First-principles data

1. C22H24Se4 [P-1]: DD-r2SCANH calculated VBM–CBM gap 3.36 eV
2. Zr3TiIn2C2 [P3m1, trigonal]: AM05 calculated VBM–CBM gap 0.00 eV
3. NbLi7 [Fm-3m, cubic]: DFT (LDA) calculated VBM–CBM gap 0.00 eV
4. CuNbO3 [P21/c, monoclinic], -2% isotropic strain within the (001) plane: hybrid DFT (HSE06) calculated VBM–CBM gap 1.76 eV; vs observed: unstrained CuNbO3 (C2/m): band gap 2.0 eV
5. PbGe3Se2Te2 [Fmm2, orthorhombic]: HISS calculated VBM–CBM gap 0.59 eV
6. FeCl2F6 [R-3, rhombohedral], lattice parameters set to OsCl2F6 values: DFT (LDA) calculated VBM–CBM gap 0.00 eV
7. WCu8 [I4/mmm, tetragonal], lattice parameters set to WNi8 values: HSE12 calculated VBM–CBM gap 0.00 eV
8. CrCu3 [I4/mmm]: hybrid DFT (HSE06) calculated VBM–CBM gap 0.00 eV
9. Y5Te7 [C2/m, monoclinic]: GAM calculated VBM–CBM gap 0.00 eV
10. Ti2BiSb3 [Fmm2, orthorhombic], -0.5% isotropic strain within the (001) plane: r2SCAN+rVV10 calculated VBM–CBM gap 0.00 eV
11. Hf2NbMo3 [R-3m, rhombohedral], +2% isotropic strain within the (0001) plane: MN12-SX calculated VBM–CBM gap 0.00 eV
12. Ca2FeMoO6 [P4/mmm, tetragonal]: hybrid DFT (HSE06) (remark: doubtful) calculated VBM–CBM gap 0.00 eV